Crystal, System, Functional, Average lattice thermal conductivity at 300 K (r2SCAN+rVV10) [W m-1 K-1], "κ_lat along the lowest-conductivity axis (T = 300 K, BTE, r²SCAN) [W m-1 K-1]", "Ratio of κ_L in the most conductive direction to that in the least conductive at 300 K (Boltzmann transport, r²SCAN)", Average phonon linewidth-to-frequency ratio at 300 K from the Boltzmann transport equation with r2SCAN [%], Ratio of coherence conductivity κ_c to total lattice thermal conductivity κ_L at 300 K (BTE with the r2SCAN functional) [%], expt.
15R-ZnS, temperature: 300, Boltzmann equation in r²SCAN+rVV10, 31.2, 30.48, 1.03, 1.57, 0.60, ZnS (F-43m): thermal conductivity 27 W/(m K) (300 K)